Calculations on NiAlCl6 in C2/m, no. 12 with r2SCAN+rVV10 yield a lattice parameter a of 11.68 angstrom, a b-axis lattice constant of 10.28 angstrom, a unit-cell parameter c of 5.779 angstrom, a volumetric mass density of 2.922 g cm⁻³, an average nearest-neighbor distance ⟨d_NN⟩ of 2.258 angstrom and a cell angle beta (conventional cell) of 102.1 deg.
With PET-OMat-S (machine-learned potential), we obtain for TiMo2Al2 in P4/mbm (-3.6% biaxial strain in the (110) plane) an elastic strain energy of 46.21 meV atom⁻¹ and a mean in-plane stress (negative in compression) of -13.74 GPa.
Calculations on C2H6Se2 in P212121, no. 19 with LC-ωPBE yield a theoretical direct band gap of 10.05 eV.
Experiment gives unstrained AsSe (P21/c) a volume of 26.63 Å³/atom (diffraction). With MACE-MPA-0+D3(BJ) (machine-learned potential), we obtain for AsSe in P21/c, no. 14 (+1% uniaxial strain along [010]) a cell volume per atom of 27.2 A^3/atom.
With EAM (force field), we obtain for TaMoNiAl9 in R3 (remark: doubtful: it relaxed to a cell whose proportions differ from the given one's by over 8%) a compression modulus of 69 GPa.
With GGA-PBEsol, we obtain for Au5In2Sn2 in P-3m1, no. 164 (remark: doubtful) a unit-cell parameter c of 11.98 angstrom.
Calculations on Cd2Hg4S3Se3 in Cm, no. 8 (-1.6% biaxial strain in the (100) plane) with r²SCAN yield a cell volume per atom of 27.4 A^3/atom.
Calculations on SrCdS2O8 in R-3 (on the lattice of SrMgS2O8) with GGA-PBEsol yield a m_e* of 0.57 m_e.
Experiment gives BiNbO4 (P-1) a volume of 13.55 Å³/atom (diffraction). Calculations on BiNbO4 in C2/c, no. 15 with r²SCAN yield a cell volume per atom of 13.2 A^3/atom.
With PBEsol+DMFT, we obtain for RhAl3 in P63/mmc, no. 194 a maximum long-time d-shell magnetic moment in the paramagnetic phase of 0.000 μB, a largest equal-time local magnetic moment of any d shell of 1.107 μB and a mass enhancement m*/m of 1.016.
Calculations on NaPuCO5 in P63/mmc with MVS yield a maximum atom-resolved spin moment of 3.266 μB.
Calculations on stannite-type CuMn2InSe4 with GGA-PBEsol yield a directionally averaged hole effective mass (harmonic mean) of 2.701 m_e and a maximum atom-resolved spin moment of 4.001 μB.
Calculations on Ti4Mn3Fe in I4/mmm (I4/mmm order with 42% unlike pairs) with GGA-PBEsol yield a near-Fermi-level density of states (DOS, window half-width ≈ 0.4 eV) of 1.053 states/eV per atom and an E − E(P4/mmm ordering) of -0.912 meV atom⁻¹.
With r²SCAN, we obtain for In5BP4Sb2 in Cm a volumetric mass density of 5.110 g cm⁻³, an average nearest-neighbor distance ⟨d_NN⟩ of 2.418 angstrom, a lattice parameter a of 15.66 angstrom, a b-axis lattice constant of 4.129 angstrom, a unit-cell parameter c of 9.942 angstrom and a cell angle beta (conventional cell) of 105.8 deg.
Calculations on TiSn2S3Se3 in R3 with PET-OMat-S+D3(BJ) (machine-learned potential) (remark: without LO-TO splitting) yield an ω_max(Γ) of 322 cm^-1.
With r2SCAN+D3(BJ), we obtain for C12H12Cl4N2Pd in P-1, no. 2 (remark: doubtful) a unit-cell parameter c of 8.206 angstrom.